| Compound | Symmetry | Case | Method | Volume [Å³/atom] | measured |
|---|---|---|---|---|---|
| trigonal MgZnO₂ | P3m1 | (112̄0) in-plane biaxial strain of +3% | MACE-MPA-0 (machine-learned potential) | 12.7 | - |
| NaCl-type stannous sulfide | - | (001) in-plane biaxial strain of +1% | DFT (PBE) | 25.4 | unstrained SnS (Fm-3m): volume 24.39 Å³/atom (diffraction) |
| orthorhombic MgZn₂S₂Se | Imm2 | - | PET-MAD-S 1.6 (machine-learned potential) | 21.6 | - |
| stishovite (silicon(IV) oxide) | P4₂/mnm | uniaxial [100] strain of +1.5% | PET-OMat-S (machine-learned potential) | 8.1 | unstrained SiO2 (P42/mnm): volume 7.75 Å³/atom (diffraction) |
| monoclinic RuCo₃NiSi₁₀ | Cm | - | GFN1-xTB (tight binding) | 14.4 | - |
| ε-cobalt monosilicide | - | - | PET-OMat-S (machine-learned potential) | 10.9 | - |
| hexagonal Ti₃C₂Ge | P6₃/mmc | (0001) in-plane biaxial strain of -1.5% | DFT (PBEsol) | 11.7 | - |
| rhombohedral KYS₂ | R3̄m | P = 1 GPa | CHGNet 0.3.0+D3(BJ) (machine-learned potential) | 24.7 | KYS2 (R-3m) at ambient pressure: volume 25.54 Å³/atom (293 K, diffraction) |
| orthorhombic CoWP | Pnma | (001) in-plane biaxial strain of +1% | SevenNet-l3i5 (machine-learned potential) | 12.4 | - |
| MnP-type nickel monogermanide | - | uniaxial [001] strain of -1% | PET-MAD-S 1.6 (machine-learned potential) | 13.3 | unstrained NiGe (Pnma): volume 13.40 Å³/atom (diffraction) |
| tetragonal PbGeTi₂O₆ | P4/mmm | P = 5 GPa | DFT (PBEsol) | 11.4 | - |
| hexagonal CsTaS₃ | P6₃mc | (0001) in-plane biaxial strain of +2% | DFT (PBEsol) | 28.0 | - |